Calculated properties

CoFe, (11-20) film, ≈9 Å thick, Fe → Mo substitution at the outermost Fe sites | DFT (PBE) (remark: doubtful) | net magnetization: 1.12 μ_B/atom
monoclinic HfIr2Si4Ti [#6] | r2SCAN+D3(BJ)-ATM | near-Fermi-level density of states (DOS, window half-width ≈ 0.4 eV): 0.459 states/eV per atom
monoclinic CLi2O3 [#12] | DFT (r2SCAN) | cell volume per atom: 8.8 Å3/atom [experimental value: CLi2O3 (C2/c): volume 9.74 Å³/atom (diffraction)]
NbS2, Te_{S} center in a sheet, on 1 of 24 sublattice sites | PW91 | near-Fermi-level density of states (DOS, window half-width ≈ 0.4 eV): 0.478 states/eV per atom
galena (PbS), (110) facet, slab thickness = 10.6 Å | DFT (PBE) | E_vac − E_VBM: 4.35 eV [experimental value: PbS (Fm-3m): ionisation energy 5 eV (photoemission threshold)]
orthorhombic K2NbO6Sb [#25], Na_{K} center, on 1 of 8 sublattice sites | DFT (PBEsol) | calculated max. energy gap near EF: 0.754 eV | calculated E_LUMO − E_HOMO: 0.754 eV
VMo3Te8 [Pm] | DFT (r2SCAN) | near-Fermi-level density of states (DOS, window half-width ≈ 0.4 eV): 0.357 states/eV per atom
hexagonal CW | DFT (PBEsol) | near-Fermi-level density of states (DOS, window half-width ≈ 0.4 eV): 0.154 states/eV per atom
orthorhombic Al2AsGaP2 (010) surface [#44], slab thickness = 5.9 Å | DFT (r2SCAN) | CBM depth below vacuum: 5.00 eV
zinc-blende CSn (110) surface, H-terminated 5.4 Å slab | DFT (PBE) | calculated Eg: 2.35 eV
zinc-blende AsGa [#216] | HSE06@PBE | calculated Eg: 0.86 eV [experimental value: band gap 1.43 eV (bulk)]
Sn2SSe3 [Pc], sheet, 1 layer | optB88-vdW | harmonic average of the effective mass of holes over crystal directions: 0.409 m_e